With r²SCAN, we obtain for Fe2 Nd1 O5 Ra1 [P4/mmm] a formation energy from the elements of -2.47 eV/atom.

With HSE06+SOC, we obtain for the ZnCdSe (Zn fraction 0.0625)/Hg₀.₁₈₇₅Cd₀.₃₁₂₅Mg₀.₅Se interface, coherently strained to (001)-oriented Zn₀.₃₇₅Cd₀.₆₂₅Se a conduction band discontinuity ΔEc (positive if higher in Hg₀.₁₈₇₅Cd₀.₃₁₂₅Mg₀.₅Se) of 0.261 eV, a valence band discontinuity ΔEv (positive if higher in Zn₀.₀₆₂₅Cd₀.₉₃₇₅Se) of 0.270 eV, a calculated band gap Eg of Zn₀.₀₆₂₅Cd₀.₉₃₇₅Se of 1.38 eV and a calculated band gap Eg of Hg₀.₁₈₇₅Cd₀.₃₁₂₅Mg₀.₅Se of 1.91 eV.

With r2SCAN+rVV10, we obtain for gallium(111)/NaScO₂(101̄4) a shortest film–substrate distance of 1.99 angstrom and an interface dipole potential of 2.27 eV.

With HSE06+SOC, we obtain for the gallium antimonide/In₀.₆₈₇₅Al₀.₃₁₂₅As₀.₉₃₇₅Sb₀.₀₆₂₅ interface, coherently strained to (110)-oriented In₀.₈₇₅Al₀.₁₂₅As a conduction band discontinuity ΔEc (positive if higher in In₀.₆₈₇₅Al₀.₃₁₂₅As₀.₉₃₇₅Sb₀.₀₆₂₅) of -0.703 eV, a valence band discontinuity ΔEv (positive if higher in GaSb) of 0.760 eV, a calculated band gap Eg of GaSb of 0.674 eV and a calculated band gap Eg of In₀.₆₈₇₅Al₀.₃₁₂₅As₀.₉₃₇₅Sb₀.₀₆₂₅ of 0.731 eV.

With r2SCAN+rVV10, we obtain for gadolinium aluminate (001)/yttrium orthoferrite (100), lattice match 2 a work of separation W_sep of 3.28 J/m2, a shortest film–substrate distance of 1.89 angstrom and an interface dipole potential of -0.0901 eV.

Calculations on Al13 O21 Ti3 [R3̄] with r²SCAN (remark: the magnetic order is undecided) yield a net magnetization of 0.01 μB/atom.

Calculations on Fm-3m K2SiF6(111) on C2/c Nb2O5(100) with r2SCAN+rVV10 with HSE06 band edges yield a valence band discontinuity ΔEv (positive if higher in K₂SiF₆) of -1.64 eV and a conduction band discontinuity ΔEc (positive if higher in K₂SiF₆) of 4.45 eV.

Experiment gives TeO3 (VF3-type rhombohedral (phase I, beta-TeO3), R-3c) a band gap of 3.25 eV (powder). Calculations on TeO3 [Cmcm] with HSE06 yield a calculated bandgap of 2.69 eV.

With r2SCAN+rVV10, we obtain for lithium chloride (100)/Ca₄Sb₂O(001) a work of separation W_sep of 0.341 J/m2, a shortest film–substrate distance of 2.82 angstrom and an interface dipole potential of -0.538 eV.

Measurements on TiAl (L1_0, P4/mmm) find a cohesive energy of 4.51 eV per atom. Measurements on TiAl (γ, L1_0, P4/mmm) find a density of 3.837 g/cm³. With r²SCAN, we obtain for gamma-TiAl a crystallographic density Dx of 3.86 g/cm³, an E_hull (compound itself excluded from the hull) of -22 meV per atom, an energy of cohesion of 4.58 eV/atom and an electronic density of states at the Fermi level N(EF) of 0.76 per eV per atom.

Calculations on Ba3 Cd2 F4 Sb2 [I4/mmm] with HSE06 yield a calculated Eg (direct) of 1.08 eV and a calculated band gap with SOC of 0.84 eV.

Calculations on the titanium ditelluride (0001)/CaMg₂Bi₂(0001) interface with r2SCAN+rVV10 with HSE06 band edges (remark: this method failed a lab check: a barrier's change between two metals on one substrate) yield a ΦBn of 1.21 eV.